DFT results

r²SCAN gives a neutral O vacancy (site 4 of 4) in Ba2LaCu2TlO7 in Pmm2 (26-atom cell, from the pure elements) (remark: doubtful: it includes the strain energy of another functional's geometry) a formation energy of 2.57 eV.
GGA-PBEsol predicts that CsKPO3F in Pnma (remark: doubtful) has a hole mass (harmonic mean over directions) of 5.053 m_e.
GGA-PBEsol gives the (11-20) surface of Al5PAs4 in R3m (8.0 Å film) an ionization energy of 5.46 eV.
r²SCAN gives the (11-20) InGaAs2 surface in P3m1 (slab thickness = 4.1 Å) a surface energy of 0.44 J/m2.
GGA-PBEsol predicts that IrCoGeSi in P2_1 has a formation energy of -0.41 eV/atom.
SevenNet-l3i5 (machine-learned potential) gives HfZr2CN2 in Immm a bulk modulus of 231 GPa.
GGA-PBEsol predicts that lanthanum polyphosphate in C222_1 has a formation energy of -2.54 eV/atom.
Experimentally, undoped ZnCdSe2 (alloy, F-43m) has a band gap of 2.1 eV (experimental value quoted from Adachi's 2009 compilation). GGA-PBE gives Al substituting for Zn (Al_{Zn}) (site 1 of 2) in ZnCdSe2 in P3m1 (1 out of 8) a calculated widest gap near the Fermi level of 0.484 eV and a calculated gap between filled and empty levels of 0.000 eV.
GGA-PBEsol gives In2SbAs in P-4m2 a density of 5.638 g/cm³, a mean distance to the nearest neighbour of 2.703 Å, a mean distance from Sb to its 4 nearest neighbours of 2.794 Å and a mean distance from As to its 4 nearest neighbours of 2.672 Å.
HSE predicts that the (111) plumbous fluoride surface in Fm-3m (slab thickness = 6.9 Å) has an ionization energy of 7.62 eV.
In experiments on ZnS (phase not stated), the ionisation energy is 7.6 eV. GGA-PBE gives the (10-10) surface of 6H-ZnS in P63mc (4.4 Å film) an ionization energy of 4.96 eV.
Experiment gives Ga (Cmce) a mean surface energy of 0.77 J/m² (293 K). PET-OMAD-S (machine-learned potential) gives the (100) elemental gallium surface in Cmce (slab thickness = 6.8 Å) a surface energy of 0.57 J/m2.
PBE0@PBE predicts that the (100) surface of Cd2ZnS2Se in I-4m2 (6.1 Å film) has a calculated smallest direct gap of 3.229 eV.
PET-OMat-S (machine-learned potential) predicts that a neutral vacant Si site (Va_{Si}) (site 1 of 6) in SiGe in Cm (Si-rich environment, 36 atoms per supercell) has a formation energy of 2.70 eV.
r²SCAN predicts that HfTi3Si8 in C222 has a lattice constant a of 4.846 Å, a lattice constant b of 8.618 Å and a lattice constant c of 8.337 Å.
GGA-PBE predicts that the (110) CaF2-type nickel disilicide surface (slab thickness = 9.6 Å) has a density of states within about 0.2 eV of the Fermi level of 0.336 states/eV per atom.
optB88-vdW gives a neutral vacant Zr site (Va_{Zr}) (site 1 of 3) in Hf2Zr3CN4 in Cm (30-atom supercell) a density of states within about 0.4 eV of the Fermi level of 0.259 states/eV per atom.
HSE06@PBE gives the (100) surface of Ga6P3Sb2As in C2 (6.1 Å film) a calculated smallest direct gap of 1.043 eV.
Experiment gives GaAlO3 (alloy, R-3c) a band gap of 6.45 eV (film, XPS energy-loss onset). HSE06@PBE gives the (11-20) surface of GaAlO3 in R3c (9.8 Å film) a calculated band gap of 3.97 eV.
As measured, the (110) surface of InSb (F-43m) has an electron affinity of 4.59 eV (single crystal, (110) face, photoelectric threshold minus gap). GGA-PBEsol predicts that the (110) surface of zinc-blende InSb in F-43m (11.6 Å film) has an electron affinity of 3.97 eV.
GGA-PBE predicts that the (101) MgHg2 surface in I4/mmm (slab thickness = 10.5 Å) has a work function of 4.16 eV.
PBE+D3(BJ) predicts that Bi substituting for Mo (Bi_{Mo}) (next to 6 Se) in Mo2SSe3 in P3m1 (1 out of 8) has a substitution energy of 5.48 eV.
GGA-PBE gives PtNiGeSi in P2_1/m a density of states within about 0.2 eV of the Fermi level of 0.371 states/eV per atom.
Experimentally, LaFeO3 (Pnma) has a volume of 12.14 Å³/atom (275 K, diffraction). GGA-PBEsol gives lanthanum iron oxide in R-3c a volume of 11.2 Å³/atom.
Experimentally, Cu (Fm-3m) has a mean surface energy of 1.7 J/m² (approximate, solid-vapour). PBE+D3 gives the (111) copper surface in Fm-3m (slab thickness = 12.6 Å) (remark: doubtful: it includes the strain energy of another functional's geometry) a surface energy of 2.08 J/m2.
GGA-PBE gives Ca6As3Br2Cl in P31m a volume of 31.2 Å³/atom.
GGA-PBEsol predicts that Ni2AuSn in Cmcm (remark: without LO-TO splitting) has a highest zone-center phonon frequency of 233 cm-1.
GGA-PBE predicts that Bi substituting for Pb (site 3 of 3) in Pb3ZrTi2O9 in P4mm (1 in 6) (remark: doubtful) has a net spin moment of the cell of 0.251 μB and a largest spin moment on one atom of 0.053 μB.
Experiment gives ZrO2 (phase not stated) an electron affinity of 2.07 eV. GGA-PBEsol gives the (110) anatase-type zirconium(IV) oxide surface (slab thickness = 7.1 Å) an electron affinity of 2.65 eV.
r²SCAN gives LaBi2 in Cmce (remark: doubtful) a density of states within about 0.4 eV of the Fermi level of 0.416 states/eV per atom.
GGA-PBEsol predicts that K4NaCl5 in Immm has a calculated widest gap near the Fermi level of 4.965 eV and a calculated gap between filled and empty levels of 4.965 eV.
GGA-PBEsol predicts that the (11-20) KGdO2 surface in R-3m (slab thickness = 7.0 Å) has a calculated band gap of 2.00 eV.